Calculated properties

With GGA-PBE, we obtain for an ultrathin sheet of MoNbSe$_{4}$ (No. 8) (number of layers: 1) an E$_{vac}$ − E$_{F}$ of 5.43 eV. With PBE+D3, we obtain for the (11$\bar{2}$0) CSi$_{3}$ surface (No. 160) (film 5.1 angstroms in thickness) (remark: doubtful: it includes the strain energy of another functional's geometry) a surface energy per unit area of 1.20 J m⁻². Calculations on AsH$_{2}$O$_{10}$PZn$_{4}$ (No. 1) with GGA-PBEsol yield an average distance between As and its 4 nearest neighbours of 1.702 Å. Calculations on the (001) α-CrO$_{4}$Sr$_{2}$ surface (No. 139) (film 12.5 angstroms in thickness) with GGA-PBE yield an E$_{vac}$ − E$_{F}$ of 2.18 eV. With GGA-PBEsol, we obtain for the (11$\bar{2}$0) Mg$_{3}$STe$_{2}$ surface (No. 156) (film 8.7 angstroms in thickness) an EA of 3.41 eV. Calculations on an ultrathin sheet of Hf$_{3}$S$_{5}$Se (No. 8) (N = 2 layers) with vdW-DF-cx (remark: doubtful) yield a m$_{e}$* of 0.41 m₀. With AM05, we obtain for the neutral V$_{Ti}$ defect (site 2 of 3) in O$_{4}$SiTi (No. 3) (36 atoms/cell) a calculated largest energy gap near the Fermi level of 1.970 eV and a calculated gap between the highest occupied and lowest unoccupied levels of 0.123 eV. When CuO4Rh2 (I41/amd) is measured, the volume is 10.76 Å³/atom (295 K, diffraction). Calculations on cubic CuO$_{4}$Rh$_{2}$ with MACE-MPA-0 (machine-learned potential) yield a cell volume per atom of 11.4 A^3/atom.